Calculated properties

Task: estimate the MACE-MPA-0 (machine-learned potential) result for AlGaCu [F-43m].
Answer: formation enthalpy -0.14 eV/atom

Q: What does r²SCAN+rVV10 give for Al₃GaN₃Sb [P3m1] (remark: without LO-TO splitting)?
A: The highest phonon wavenumber at q = 0 (without LO–TO splitting) is 786 cm-1.

Q: What does PET-OMat-S+D3(BJ) (machine-learned potential) give for β-GaSe [P63/mmc] (+1% biaxial strain in the (10-10) plane) (remark: without LO-TO splitting)?
A: The highest phonon wavenumber at q = 0 (without LO–TO splitting) is 298 cm-1.
When unstrained GaSe (hexagonal layered (beta), P63/mmc) is measured, the highest zone-centre phonon is 306.4 cm⁻¹ (single crystal, Raman scattering).

Task: estimate the HSE06 result for PbBaGe₂O₆ [Fm-3m].
Answer: electron band mass 0.16 mₑ

Task: estimate the PBEsol result for ZrCaN₂ [R-3m].
Answer: cell volume per atom 13.0 Å³ per atom

Task: estimate the r²SCAN result for SrCaSb4 [P-1] (-1% biaxial strain in the (001) plane).
Answer: first-shell Ca bond distance (max.) 4.200 Å and εzz (z normal to the (001) plane) 0.882 %

Q: What does r²SCAN give for Ba2HfZrSi2O10 [P-1] (remark: doubtful: the cell and its end members may not have kept one structure)?
A: The enthalpy of mixing ΔH_mix from the C2/c end members BaHfSiO₅ and BaZrSiO₅ is -8.839 meV per atom.

Task: estimate the r²SCAN result for Ca₂RbCsP₂ [P4mm].
Answer: reciprocal of the direction-averaged inverse hole effective mass 0.951 mₑ

Task: estimate the HSE06 result for indium(III) phosphate [C222₁].
Answer: calculated energy band gap 5.02 eV
When InPO4 (orthorhombic, Cmcm) is measured, the band gap is 4.5 eV.

Task: estimate the PBEsol result for Hg₂SrAs₂ [R-3m].
Answer: cell volume per atom 27.3 Å³ per atom

Q: What does HSE06 give for SnZrCl6 [R-3] (on the lattice of SnZrBr6)?
A: The mean distance to the closest neighbouring atom is 2.533 Å and the mean Cl-site bond distance (CN = 2) is 2.688 Å.

Q: What does MGGAC give for Zn2Cu [P4/nmm]?
A: The density of states N(E) averaged over approximately EF ± 0.2 eV is 0.208 states/eV per atom.

Task: estimate the AM05 result for YNbO4 [P2/c] (at 2.5 GPa).
Answer: cell volume per atom 11.9 Å³ per atom
Experimentally, YNbO4 (C2/c) at ambient pressure has a volume of 12.22 Å³/atom (diffraction).

Task: estimate the SCAN+rVV10 result for NiYB₂ [Amm2] (+1.5% uniaxial deformation along [100]).
Answer: cell volume per atom 13.6 Å³ per atom

Q: What does rev-vdW-DF2 give for Pt₂NiCr₅N₂ [I4/mmm] (remark: doubtful: it includes the strain energy of another functional's geometry)?
A: The formation enthalpy is -0.32 eV/atom.

Q: What does PBEsol+SOC give for AuCs₂Br [Fm-3m] (remark: doubtful)?
A: The reciprocal of the direction-averaged inverse hole effective mass is 1.349 mₑ.